Simulation summary

## triclinic H₅As₃O₁₀ (P-1, triclinic)
r²SCAN+D3(BJ) results
mean atomic volume: 9.9 Å3/atom
measured: volume = 10.29 Å³/atom (diffraction)

## trigonal Cu₂Ru₂ZrY (P3m1, trigonal)
PBEsol results
mean atomic volume: 16.1 Å3/atom

## orthorhombic Zr₂SrBaO₆ (Imm2, orthorhombic)
MACE-MPA-0 (machine-learned potential) results
mean atomic volume: 14.9 Å3/atom

## triclinic ZrHf₂Si₃N₈ (P1, triclinic)
PBEsol results
mean atomic volume: 11.6 Å3/atom

## monoclinic Li₅NCl₂ (P2/m, monoclinic)
MACE-MPA-0 (machine-learned potential) results
mean atomic volume: 14.1 Å3/atom

## monoclinic CdZnPb₁₀Te₁₂ (C2/m, monoclinic)
MACE-MPA-0 (machine-learned potential) results
mean atomic volume: 33.8 Å3/atom

## monoclinic InBAl₂N₄ (Pm, monoclinic)
PBEsol results
mean atomic volume: 10.4 Å3/atom

## orthorhombic V₂W₂ScHf (Imm2, orthorhombic)
r2SCAN results
mean atomic volume: 17.3 Å3/atom

## monoclinic HgCd₅S₃Te₃ (Pm, monoclinic)
PET-OMAD-S+D3(BJ) (machine-learned potential) results
mean atomic volume: 28.2 Å3/atom

## rhombohedral B₂NP (R3m, rhombohedral)
PBEsol results
mean atomic volume: 8.7 Å3/atom

## hexagonal Al₅W (P6₃22, hexagonal)
PET-MAD-S 1.6 (machine-learned potential) results
mean atomic volume: 15.1 Å3/atom

## orthorhombic Mo₂WSi₆ (C222, orthorhombic)
PBEsol results
mean atomic volume: 13.3 Å3/atom

## monoclinic Ag₂MgGeTe₄ (C2, monoclinic)
PBEsol results
mean atomic volume: 30.9 Å3/atom

## Mg5Al2 (C2/m)
PBE results
mean atomic volume: 21.5 Å3/atom

## ScBiAl2O6 (R3)
MACE-MPA-0 (machine-learned potential) results
mean atomic volume: 10.8 Å3/atom

## cubic Sn (Ia-3, cubic)
PBEsol results
mean atomic volume: 31.2 Å3/atom
measured: Sn (I41/amd): volume = 27.05 Å³/atom (diffraction)

## NiAs-type CuSn (P6₃/mmc, hexagonal)
MACE-MPA-0 (machine-learned potential) results
mean atomic volume: 19.4 Å3/atom
measured: volume = 19.33 Å³/atom (diffraction)

## trigonal TiSiCSn (P3m1, trigonal)
r2SCAN results
remark: doubtful
mean atomic volume: 18.1 Å3/atom

## hcp Cu (P6₃/mmc, hexagonal)
r2SCAN results
mean atomic volume: 11.5 Å3/atom
measured: Cu (Fm-3m): volume = 11.81 Å³/atom (diffraction)

## rhombohedral ordered In₀.₅Ga₀.₅Se (R3m, rhombohedral)
PET-MAD-S 1.6+D3(BJ) (machine-learned potential) results
mean atomic volume: 26.7 Å3/atom

## Sn2SeTe (R-3m)
PET-OMAD-S (machine-learned potential) results
mean atomic volume: 28.6 Å3/atom

## hexagonal Cs₃OI (P6₃/mmc, hexagonal)
LDA results
mean atomic volume: 35.6 Å3/atom

## Bi3SbS2Te2Se2 (Cm)
r²SCAN+rVV10 results
mean atomic volume: 29.8 Å3/atom

## ZrSiC2 (Pmc21)
PBE results
mean atomic volume: 13.1 Å3/atom